| crystal | space group | system | theory | remark | result | lab value |
|---|---|---|---|---|---|---|
| ordered Ga0.5Al0.5N | R-3m, #166 | - | PET-OMAD-S (machine-learned potential) | - | min. optical phonon freq. at Γ (imag. as negative) 136.9 1/cm; average lattice thermal conductivity at 300 K 11.85 W/(m K); κL (⊥ c, 300 K) 13.44 W/(m K); κL along the c axis at 300 K 8.668 W/(m K); directionally averaged lattice thermal conductivity at 300 K without isotope scattering 11.90 W/(m K) | - |
| Cu2BeGeS4 | I-42m, #121 | - | HSE12 | - | atomic volume 17 Å³/atom | - |
| ordered LuCuSTe0.5Se0.5 | Cm, #8 | - | DFT-PBEsol | - | transverse elastic wave velocity in the polycrystal 2.033 km s⁻¹; θD from the mean sound velocity 243.1 K | - |
| ordered W0.75Mo0.25Se0.5Te1.5 | P3m1, #156 | +1.2% [1-100] uniaxial strain | r2SCANh | - | calculated direct gap Eg,dir 0.575 eV | - |
| Y6P3TeS2 | C2/m | +1.12% shear strain between [100] and [010] | DFT-r2SCAN | - | min. optical phonon freq. at Γ (imag. as negative) 98.37 1/cm | - |
| TiTa2V3C3 | P3m1 | - | PET-OMat-S (machine-learned potential) | - | heat of formation -0.5 eV/atom | - |
| AgPO3 | C2/m, #12 | - | BEEF-vdW | - | atomic volume 12 Å³/atom | AgPO3 (P21/c): volume = 13.11 Å³/atom (diffraction) |
| ordered Mg0.25Zn0.75O | Pmm2, #25 | - | DFT-r2SCAN | - | heat of formation -1.9 eV/atom | - |
| CuBaO4 | P-1, #2 | - | LAK | doubtful: it includes the strain energy of another functional's geometry | heat of formation -1.4 eV/atom | - |
| AuNa4IBrCl | P2/m, #10 | - | r2SCAN+D4 | - | electron band mass 0.34 m_e | - |
| Li2CsF3 | I4/mmm, #139 | - | r2SCAN-L | - | heat of formation -2.9 eV/atom | - |
| Pt6Rh4NdLa | Immm, #71 | - | DFT-PBEsol | - | average bond length from Nd to its 18 closest atoms 3.297 Å | - |
| PbSnSr2Br8 | C2/m, #12 | - | rVV10 | - | directionally averaged hole effective mass (harmonic mean) 0.982 m_e; Voigt–Reuss–Hill shear modulus 7.73 GPa; E_VRH 20.21 GPa; frequency of the highest optical mode at Γ in the computed cell 159.8 1/cm; mixing energy relative to SrSnBr4 and SrPbBr4 in the P2/m structure 0.063 meV atom⁻¹; VRH Poisson's ratio 0.308 | - |
| ordered Cu2ZnGeSe2.5S1.5 | P1, #1 | - | DFT-PBEsol | - | atomic volume 20 Å³/atom | - |
| Sb4Se4TeS | P2/m | - | rVV10 | - | atomic volume 29 Å³/atom | - |
| cubic ZnKF3 | - | - | PBE0@PBE | - | calculated E_gap 7.2 eV | - |
| NaCl-type GaSb | - | - | HISS | - | calculated E_gap 0.0 eV | GaSb (zincblende, F-43m): band gap = 0.81 eV (4 K) |
| ordered CuAlTe1.5Se0.5 | C2, #5 | - | DFT-PBEsol | - | atomic volume 25 Å³/atom | - |
| ScY3C2S2 | P3m1, #156 | - | PET-OMat-S (machine-learned potential) | - | min. optical phonon freq. at Γ (imag. as negative) 63.58 1/cm | - |
| Cu2PdCoN | P4/mmm, #123 | - | r2SCAN+SOC | - | net spin moment 0.3 Bohr magnetons per atom | - |
| Hg3SSe2 | C2/c, #15 | - | DFT-PBEsol | doubtful | mean high-frequency relative permittivity 10.76; directionally averaged long-wavelength refractive index 3.281 | - |
| Al3CoSc3Ge2 | P-62m, #189 | - | r2SCAN+rVV10 | - | near-Fermi-level density of states (DOS, window half-width ≈ 0.2 eV) 0.311 states/eV per atom | - |
| Al3B2As5 | Imm2, #44 | (100)-plane biaxial strain: +3% | DFT-PBEsol | without LO-TO splitting | ω_max(Γ) 565 1/cm | - |
| GaCuMn | P6_3/mmc, #194 | - | PET-OMat-S (machine-learned potential) | without LO-TO splitting | ω_max(Γ) 252 1/cm | - |
| Pt2CuAl | P4/mmm | - | r2SCAN-L | - | atomic volume 14 Å³/atom | - |
| Cr2Ni | Fd-3m | on the lattice of Cr2Ir | DFT-r2SCAN | - | min. optical phonon freq. at Γ (imag. as negative) 132.1 1/cm | - |
| Na2LiAg3C6 | R32 | +2.25% uniaxial strain along [11-20], other dimensions held | PET-MAD-S 1.6 (machine-learned potential) | - | E_strain 0.707 meV atom⁻¹; uniaxial stress (+ tensile, − compressive) 0.549 GPa | - |
| CoLaP | I4_1md, #109 | - | DFT-r2SCAN | doubtful: a missing or small moment may come from starting with too little spin, or none | near-Fermi-level density of states (DOS, window half-width ≈ 0.2 eV) 0.989 states/eV per atom | - |
| Mg3BN3 | P4/mmm, #123 | +2.4% shear, axes [110] and [001] | PBE0 | - | calculated E_gap 2.0 eV | - |
| LaHgHfBi3 | P21/m | - | r2SCAN+D3(BJ) | - | heat of formation -0.5 eV/atom | - |
| ordered Pb2CdSe2.5Te0.5 | P-3m1, #164 | biaxially strained by +1.5% in the (0001) plane, cell otherwise fixed | DFT-r2SCAN | - | E_strain 4.663 meV atom⁻¹; average in-plane stress (tensile positive) 1.718 GPa | - |
| Mg3Ti4 | P6/mmm, #191 | - | PET-MAD-S 1.6 (machine-learned potential) | - | stiffness matrix element C44 18.88 GPa; VRH Poisson's ratio 0.346; longitudinal acoustic velocity (polycrystalline average) 5.794 km s⁻¹; transverse elastic wave velocity in the polycrystal 2.813 km s⁻¹; θD from the mean sound velocity 355.4 K | - |